Calculated properties

- CsY(SeO3)Cl2 (P21/c): r²SCAN and r²SCAN+rVV10 ε_∞ 2.75, ionic contribution to the dielectric constant 4.27, refr. index 1.66, optical birefringence 0.084, normal-incidence reflectivity from ε_∞ 0.061, electronic dipole polarizability 17.3 Å³ per formula unit
- MgInAlTe4 (I-4): HSE06 ε_∞ 6.90, refr. index 2.63, optical birefringence 0.020, normal-incidence reflectivity from ε_∞ 0.201, electronic dipole polarizability 37.1 Å³ per formula unit
- Ca3SbP (Pmmn): r²SCAN and r²SCAN+rVV10 ε_∞ 8.23, ionic contribution to the dielectric constant 25.0, refr. index 2.87, optical birefringence 0.091, normal-incidence reflectivity from ε_∞ 0.233, electronic dipole polarizability 24.1 Å³ per formula unit
- orthorhombic Bi₃FeO₆ (Cmc2₁, No. 36): r²SCAN+U and HSE06 (remark: has imaginary modes) ε_∞ 5.64, refr. index 2.37, optical birefringence 0.091, normal-incidence reflectivity from ε_∞ 0.166, electronic dipole polarizability 22.4 Å³ per formula unit, largest ω_LO among the polar modes 675 1/cm
- CsTi3O(PO4)(P2O7)2 (Cm): HSE06 ε_∞ 2.99, refr. index 1.73, optical birefringence 0.023, normal-incidence reflectivity from ε_∞ 0.071, electronic dipole polarizability 38.6 Å³ per formula unit
- orthorhombic Na₄P₂Se₆ (Cmce, No. 64): r²SCAN and r²SCAN+rVV10 (remark: has imaginary modes) ε_∞ 4.86, ionic contribution to the dielectric constant 3.14, refr. index 2.20, optical birefringence 0.117, normal-incidence reflectivity from ε_∞ 0.141, electronic dipole polarizability 41.1 Å³ per formula unit
- triclinic Ca₂ZrTiGe₂O₁₀ (P1̄, No. 2): r2SCAN ε_∞ 3.94, ionic contribution to the dielectric constant 17.1, refr. index 1.99, optical birefringence 0.140, normal-incidence reflectivity from ε_∞ 0.109, electronic dipole polarizability 23.9 Å³ per formula unit
- InPO4 (Pnma): HSE06 ε_∞ 2.92, refr. index 1.71, optical birefringence 0.016, normal-incidence reflectivity from ε_∞ 0.069, electronic dipole polarizability 6.95 Å³ per formula unit [measured: InPO4 (orthorhombic, Cmcm): refractive index = 1.608 (least principal value)]
- rhombohedral Th₃N₄ (R3̄m, No. 166): HSE06 ε_∞ 7.51, refr. index 2.74, optical birefringence 0.086, normal-incidence reflectivity from ε_∞ 0.217, electronic dipole polarizability 19.4 Å³ per formula unit
- Mn2(BO3)F (Pnma): HSE06 ε_∞ 3.03, refr. index 1.74, optical birefringence 0.057, normal-incidence reflectivity from ε_∞ 0.073, electronic dipole polarizability 7.43 Å³ per formula unit
- MnPtF6 (R-3): HSE06 ε_∞ 2.94, refr. index 1.71, optical birefringence 0.052, normal-incidence reflectivity from ε_∞ 0.069, electronic dipole polarizability 9.92 Å³ per formula unit
- orthorhombic LuTiO₃ (Pnma, No. 62): r²SCAN+U and HSE06 ε_∞ 4.80, ionic contribution to the dielectric constant 15.0, refr. index 2.19, optical birefringence 0.084, normal-incidence reflectivity from ε_∞ 0.139, electronic dipole polarizability 7.53 Å³ per formula unit
- orthorhombic NaV₂O₅ (Pmmn, No. 59): r²SCAN+U and HSE06 (remark: has imaginary modes) ε_∞ 19.3, refr. index 4.40, optical birefringence 5.299, normal-incidence reflectivity from ε_∞ 0.396, electronic dipole polarizability 20.0 Å³ per formula unit, largest ω_LO among the polar modes 1065 1/cm [measured: electronic permittivity = 4.9 (single crystal, along a, 300 K, oscillator fit to infrared reflectivity)]
- Sr2CuO2F2 (I4/mmm): HSE06 ε_∞ 3.51, refr. index 1.87, optical birefringence 0.336, normal-incidence reflectivity from ε_∞ 0.092, electronic dipole polarizability 10.9 Å³ per formula unit
- rock-salt RbF (Fm-3m): HSE06 ε_∞ 1.99, refr. index 1.41, optical birefringence 0.000, normal-incidence reflectivity from ε_∞ 0.029, electronic dipole polarizability 2.66 Å³ per formula unit [measured: electronic permittivity = 1.96, refractive index = 1.346 (at 10000 nm)]
- Sr2ZnAsP (Cmc21): r²SCAN and r²SCAN+rVV10 ε_∞ 8.61, ionic contribution to the dielectric constant 8.75, refr. index 2.93, optical birefringence 0.081, normal-incidence reflectivity from ε_∞ 0.242, electronic dipole polarizability 22.1 Å³ per formula unit
- hexagonal Gd2O2S (P-3m1): r²SCAN and HSE06 ε_∞ 4.71, ionic contribution to the dielectric constant 9.20, refr. index 2.17, optical birefringence 0.002, normal-incidence reflectivity from ε_∞ 0.136, electronic dipole polarizability 11.3 Å³ per formula unit [measured: refractive index = 2.2]
- tetragonal Rb₄OBr₂ (I4/mmm, No. 139): r²SCAN and r²SCAN+rVV10 ε_∞ 2.60, ionic contribution to the dielectric constant 6.29, refr. index 1.61, optical birefringence 0.032, normal-incidence reflectivity from ε_∞ 0.055, electronic dipole polarizability 20.5 Å³ per formula unit
- monoclinic Ag₂CdSiSeS₃ (Cm, No. 8): r2SCAN ε_∞ 6.16, ionic contribution to the dielectric constant 3.16, refr. index 2.48, optical birefringence 0.063, normal-incidence reflectivity from ε_∞ 0.181, electronic dipole polarizability 27.8 Å³ per formula unit
- brannerite-type MgV₂O₆: r2SCAN ε_∞ 4.67, ionic contribution to the dielectric constant 9.48, refr. index 2.16, optical birefringence 0.381, normal-incidence reflectivity from ε_∞ 0.135, electronic dipole polarizability 13.3 Å³ per formula unit
- orthorhombic Tl₅Nb₂S₄Cl₉ (Immm, No. 71): HSE06 ε_∞ 4.59, refr. index 2.14, optical birefringence 0.117, normal-incidence reflectivity from ε_∞ 0.132, electronic dipole polarizability 66.6 Å³ per formula unit
- hexagonal Gd₃NiAlS₇ (P6₃, No. 173): r²SCAN and HSE06 ε_∞ 6.43, ionic contribution to the dielectric constant 8.56, refr. index 2.54, optical birefringence 0.025, normal-incidence reflectivity from ε_∞ 0.189, electronic dipole polarizability 38.3 Å³ per formula unit
- paradamite (Zn₂(AsO₄)(OH)): r2SCAN ε_∞ 3.17, ionic contribution to the dielectric constant 5.20, refr. index 1.78, optical birefringence 0.063, normal-incidence reflectivity from ε_∞ 0.079, electronic dipole polarizability 10.4 Å³ per formula unit [measured: refractive index = 1.771 (paradamite, at 589 nm); Zn2(AsO4)(OH) (adamite, Pnnm): size of the birefringence = 0.049 (at 589 nm)]
- tetragonal LiSi₂B (P4₂/nmc, No. 137): HSE06 ε_∞ 13.7, refr. index 3.71, optical birefringence 0.224, normal-incidence reflectivity from ε_∞ 0.331, electronic dipole polarizability 9.92 Å³ per formula unit
- AlCrO3 (R-3): HSE06 ε_∞ 4.05, refr. index 2.01, optical birefringence 0.033, normal-incidence reflectivity from ε_∞ 0.113, electronic dipole polarizability 5.49 Å³ per formula unit
- Tm2Ti2O7 (Fd-3m): HSE06 ε_∞ 4.86, refr. index 2.21, optical birefringence 0.000, normal-incidence reflectivity from ε_∞ 0.141, electronic dipole polarizability 16.8 Å³ per formula unit
- rhombohedral ZnAlPS (R3m, No. 160): HSE06 ε_∞ 6.13, refr. index 2.48, optical birefringence 0.004, normal-incidence reflectivity from ε_∞ 0.180, electronic dipole polarizability 12.1 Å³ per formula unit
- rhombohedral KRuF₆ (R3̄m, No. 166): HSE06 ε_∞ 2.31, refr. index 1.52, optical birefringence 0.029, normal-incidence reflectivity from ε_∞ 0.043, electronic dipole polarizability 8.66 Å³ per formula unit
- monoclinic Ag₃NiF₆ (P2₁/c, No. 14): r²SCAN+U and HSE06 ε_∞ 3.46, ionic contribution to the dielectric constant 4.54, refr. index 1.86, optical birefringence 0.278, normal-incidence reflectivity from ε_∞ 0.091, electronic dipole polarizability 14.4 Å³ per formula unit
- tetragonal Ba₂Ag₂TeSF₂ (P4mm, No. 99): r2SCAN ε_∞ 5.18, ionic contribution to the dielectric constant 9.83, refr. index 2.28, optical birefringence 0.276, normal-incidence reflectivity from ε_∞ 0.152, electronic dipole polarizability 25.7 Å³ per formula unit
- orthorhombic Zn₂NBr (Pna2₁, No. 33): r2SCAN ε_∞ 4.84, ionic contribution to the dielectric constant 15.9, refr. index 2.20, optical birefringence 0.059, normal-incidence reflectivity from ε_∞ 0.141, electronic dipole polarizability 9.68 Å³ per formula unit
- monoclinic Ba₄WN₄Cl₂ (P2₁/m, No. 11): HSE06 ε_∞ 3.89, refr. index 1.97, optical birefringence 0.099, normal-incidence reflectivity from ε_∞ 0.107, electronic dipole polarizability 31.9 Å³ per formula unit